First-principles data

At the r2SCAN meta-GGA level, Ti$_{5}$Nb$_{5}$Ge$_{6}$ in P$\bar{6}$ shows a V/N of 16.5 Å3/atom.

At the r2SCAN meta-GGA level, zirconium(IV) pyrophosphate (ZrP$_{2}$O$_{7}$) in Pnnm shows a crystallographic density D$_{x}$ of 2.81 g/cm³, a signed distance to the hull of all other phases (positive above) of 19 meV atom⁻¹ and a cohesive energy (E$_{coh}$) of 6.07 eV atom⁻¹. In the lab, ZrP2O7 (Pa-3) shows a density of 3.195 g/cm³ (X-ray).

At the PBEsol level, Si: silicon with 2 O and 1 H added, in charge state −1, structure 291cc4 shows a total energy change from the initial state of -0.88 eV.

According to r2SCAN meta-GGA, Co$_{2}$CuGa$_{4}$ in R$\bar{3}$m has a V/N of 13.1 Å3/atom.

At the DD-r2SCANH with spin-orbit coupling level, bixbyite diindium trioxide shows an energy by which the lowest direct gap exceeds the band gap with the DD-r2SCANH functional of 0.00 eV.

According to r2SCAN+rVV10, Lu2MgOs in Fm-3m has a crystallographic density D$_{x}$ of 11.61 g/cm³, a signed distance to the hull of all other phases (positive above) of 23 meV atom⁻¹, a cohesive energy (E$_{coh}$) of 5.12 eV atom⁻¹ and a Fermi-level density of states of 0.54 per eV per atom.

According to DFT (PBE), CaScGa$_{2}$ in Pmmn has a V/N of 22.9 Å3/atom.

According to r2SCAN+rVV10, YRhZn in Pnma has a net magnetization of 0.00 μ_B/atom.

According to r2SCAN meta-GGA, EuNiC$_{2}$ in Amm2 has a largest local moment of 6.64 μB, a saturation magnetic polarisation J$_{s}$ of 1.54 T, an absolute spin polarisation at the Fermi level of 88 % and a min(E$_{non}$-FM) − E$_{FM}$ of 33 meV per magnetic atom.

According to r2SCAN+rVV10, a (11$\bar{2}$1)-oriented surface of NaBaHTe in P$\bar{6}$m2 (remark: may be polar) has a surface energy of 0.67 J/m^2.

At the r2SCAN, of the electrons alone, at long wavelengths level, ScGaO$_{3}$ in P6$_{3}$cm shows a refractive index (RI) of 2.042 and a n$_{max}$ − n$_{min}$ of 0.015.

According to optB86b-vdW, 3R-NbS2 in R3m has a V/N of 19.3 Å3/atom.

At the r2SCAN meta-GGA level, MgIrSn in P4/nmm shows a ΔH$_{f}$ of -0.29 eV atom⁻¹.

At the PBEsol ΔSCF, scaled to measurement level, KSrYF$_{6}$ in P$\bar{6}$ shows an estimated E$_{abs}$ (Ce³⁺, lowest 4f→5d) of 5.09 eV.

According to r2SCAN+rVV10, Cs2SnBr2Cl4 in I4/mmm has a V/N of 31.8 Å3/atom.

At the r2SCAN+rVV10 level, InBr in Cmcm shows a ΔH$_{f}$ of -0.74 eV atom⁻¹. In the lab, it shows a formation enthalpy of -173.6 kJ/mol (298 K).

According to band alignment in G0W0 (on r2SCAN's bands), the (100) surface of NbOCl2F in Cmcm has an E$_{vac}$ − E$_{VBM}$ (G0W0, lowest-energy surface) of 9.66 eV and a G0W0 electron affinity of 6.03 eV.

According to r2SCAN meta-GGA, Sr$_{5}$Al$_{9}$ in R$\bar{3}$m has a crystallographic density D$_{x}$ of 3.20 g/cm³, a signed distance to the hull of all other phases (positive above) of 0 meV atom⁻¹, a cohesive energy (E$_{coh}$) of 3.25 eV atom⁻¹ and a Fermi-level density of states of 0.41 per eV per atom.

According to PET-MAD, on structures that it relaxed and DFT didn't, a (101)-oriented surface of TiMoRu$_{2}$As$_{2}$ in P2$_{1}$/m (remark: on (101), nearest to Ru) has a N$_{2}$ dissociation barrier starting from the gas-phase molecule, with energies and relaxed structures from a machine-learned interatomic potential of 0.85 eV, an activation energy for N$_{2}$* dissociation (ML potential energies and geometries) of 1.90 eV and a MLIP transition-state energy for N$_{2}$ dissociation on MLIP-relaxed structures of 0.85 eV.

According to DD-r2SCANH with spin-orbit coupling, YOBr in Pmmn has a calculated bandgap energy of 7.13 eV.

At the RPBE level, Rh$_{3}$Ru/Ru/Pt(111) (ε = +0.5%) shows a d-band center ε$_{d}$ of -1.83 eV, a lowest swap energy with the first subsurface layer of 0.36 eV and a height of OH above the scaling line of -0.17 eV.

At the PBEsol level, Cu: the Cu(111) surface with 1 Cu, 2 O and 1 S added, structure 8ed00f shows a total energy change from the initial state of -0.77 eV.

At the r2SCAN meta-GGA level, a (001)-oriented surface of RbIr$_{2}$Ge$_{2}$ in I4/mmm shows a work function φ of 1.47 eV.

At the r2SCAN meta-GGA level, Bi$_{2}$Si$_{3}$O$_{9}$ in P6$_{3}$/m shows a calculated bandgap energy of 4.30 eV.

At the HSE06 hybrid DFT level, YBi(PO4)2 in I-4m2 shows a calculated direct gap E$_{g}$^dir of 6.25 eV.

According to r2SCAN meta-GGA, NaVO$_{3}$·H$_{2}$O in Pna2$_{1}$ has a crystallographic density D$_{x}$ of 2.59 g/cm³, a signed distance to the hull of all other phases (positive above) of 37 meV atom⁻¹ and a cohesive energy (E$_{coh}$) of 4.64 eV atom⁻¹.

At the r2SCAN meta-GGA level, SmRh$_{6}$Ge$_{4}$ in P$\bar{6}$m2 shows a V/N of 15.5 Å3/atom.

According to RPBE with the computational hydrogen electrode, Pt$_{3}$Ag/Co/Rh(111) (ε = −1%) has an ORR overpotential of 0.467 V and a hydrogen overpotential of 0.18 V.

At the DFT (PBE) level, KY2Ga6 in P6/mmm shows a V/N of 23.9 Å3/atom.

According to r2SCAN meta-GGA, LaCu$_{2}$Si$_{2}$ in I4/mmm has a V/N of 17.0 Å3/atom.

According to r2SCAN meta-GGA, Ni$_{2}$RhPd$_{2}$ in I4mm has a crystallographic density D$_{x}$ of 10.94 g/cm³, a signed distance to the hull of all other phases (positive above) of 44 meV atom⁻¹, a cohesive energy (E$_{coh}$) of 4.56 eV atom⁻¹ and a Fermi-level density of states of 0.93 per eV per atom.

At the r2SCAN+rVV10 level, Hg$_{2}$AlTaO$_{6}$ in R$\bar{3}$ shows a net magnetization of 0.00 μ_B/atom.